{"formula": "monoclinic PtNiCu2(010) slab", "sg": "Cm, #8", "case": "7.9 Å film", "xc": "BLYP", "theoretical band gap Eg [eV]": 0.00}
{"formula": "rock-salt BaO(110) slab", "case": "9.8 Å film", "xc": "GGA-PBE", "theoretical band gap Eg [eV]": 1.34, "experiment": "bulk BaO (Fm-3m): band gap 4.2 eV (single crystal)"}
{"formula": "monoclinic Na2PS3(110) slab", "sg": "C2/m, #12", "case": "5.6 Å film", "xc": "HSE06@PBE", "theoretical band gap Eg [eV]": 4.08}
{"formula": "trigonal ordered Cd0.5Zn0.5Se(11-20) slab", "sg": "P3m1, #156", "case": "8.3 Å film", "xc": "HSE06@PBE", "theoretical band gap Eg [eV]": 2.60, "experiment": "bulk Cd0.5Zn0.5Se (alloy, F-43m): band gap 2.1 eV (experimental value quoted from Adachi's 2009 compilation)"}
{"formula": "cubic Na2Zn3Te4", "sg": "P-43m, #215", "xc": "PW91", "theoretical band gap Eg [eV]": 0.98}
{"formula": "hexagonal CdS(10-10) slab", "sg": "P6_3mc, #186", "case": "3.6 Å film", "xc": "HSE", "theoretical band gap Eg [eV]": 2.88, "experiment": "bulk CdS (phase not stated): band gap 2.42 eV (direct, bulk)"}
{"formula": "Pb3S2Se", "sg": "Immm", "case": "(010) surface, 12.0 Å film", "xc": "LDA", "theoretical band gap Eg [eV]": 0.95}
{"formula": "trigonal GaVC2(11-20) slab", "sg": "P3m1, #156", "case": "6.7 Å film", "xc": "GGA-PBE", "theoretical band gap Eg [eV]": 0.00}
{"formula": "monoclinic In3Sn(010) slab", "sg": "Cm, #8", "case": "11.0 Å film", "xc": "r²SCAN+D3(BJ)+SOC", "theoretical band gap Eg [eV]": 0.00, "experiment": "bulk In3Sn (I4/mmm): band gap 0 eV (a metal, no gap)"}
{"formula": "MnP-type PdGe(001) slab", "sg": "Pnma, #62", "case": "9.3 Å film", "xc": "r²SCAN", "theoretical band gap Eg [eV]": 0.00}
{"formula": "monoclinic InGaAlP3(010) slab", "sg": "Cm, #8", "case": "5.9 Å film", "xc": "HSE06@PBE", "theoretical band gap Eg [eV]": 1.20}
{"formula": "La2Au2SnAs", "sg": "P-6m2", "case": "(11-20) surface, 4.7 Å film", "xc": "GGA-PBEsol", "theoretical band gap Eg [eV]": 0.00}